DFT results

AsGaNi₅Zn₃ (Cm) was studied in r2SCAN+rVV10, where its ΔH_f equals -0.26 eV per atom.
Within r2SCAN meta-GGA, the (001) face of AlCu₃Si₂Tb₃ (Cmc2₁) is found to have a surface energy σ of 1.63 J/m2.
Cs2Li8Se3S2 (I4/mmm) was studied in HSE06 hybrid DFT, where its calculated minimum direct band gap equals 3.31 eV, its calculated energy gap including spin-orbit interaction equals 3.20 eV, its D_calc equals 3.21 g/cm3 and its formation energy with respect to competing phases equals 37 meV/atom.
Within r2SCAN+rVV10, the (101̄1) face of O₆PbTi₂ (P3̄1m) is found to have a surface energy σ of 1.05 J/m2.
Within r2SCAN meta-GGA, the (021) face of AlGaMo (Cmcm) is found to have a work function Φ of 4.21 eV.
columbite-type zinc metavanadate was studied in HSE06 hybrid DFT, where its calculated minimum direct band gap equals 3.55 eV. In the lab, ZnV2O6 (C2/m) shows a smallest direct gap of 2.6 eV (powder, diffuse reflectance).
Within r2SCAN+D4, AsPSe3 (P21/c) is found to have a ΔH_f of -0.11 eV per atom.
NPtRe₂ (P6₃/mmc) was studied in a learned potential, on a structure that the potential relaxed and DFT didn't, where its equilibrium volume V_0 from ML force field relaxation only (no DFT relaxation) equals 12.22 Å³/atom, its MLIP formation energy (MLIP-relaxed structure, no DFT relaxation) equals 0.172 eV per atom and its MLP-predicted formation energy with respect to competing phases for a structure relaxed by the MLP only, without DFT equals 341 meV/atom.
Ga2S3 (P-3c1) was studied in r2SCAN+rVV10, without spin-orbit coupling, averaged at 300 K, over all directions, where its mean hole effective mass m_h* equals 2.73 m_e.
Ag₄Mg₃O₈Te (R3̄m) was studied in r2SCANh, where its magnetic moment per atom equals 0.00 μB/atom.
Within r2SCAN+rVV10, neutral v(Te) in AgSmTe₂ (P4̄2₁m) (μ_Te at the Te-rich limit) is found to have a formation energy of 3.18 eV.
Within GW (G0W0 from r2SCAN), KNbO2 (P63/mmc) (start: r²SCAN) is found to have a calculated E_gap of 1.92 eV.
AgLi₅O₄ (Fddd) was studied in r2SCAN meta-GGA, where its energy gain upon hole self-trapping equals 0.32 eV and its single-particle level of the hole polaron measured from the VBM equals 0.90 eV.
Within HSE06 hybrid DFT, CrGaMoO₉V₃ (P321) is found to have a volume of 10.2 Å³/atom.
Within r2SCAN meta-GGA, neutral v(N) in Be₈C₃CaN₂ (P3̄m1) is found to have a vacancy-induced change in total magnetic moment of 0.00 μB.
MoTeTi (I4/mmm) was studied in r2SCAN meta-GGA, where its magnetic moment per atom equals 0.00 μB/atom.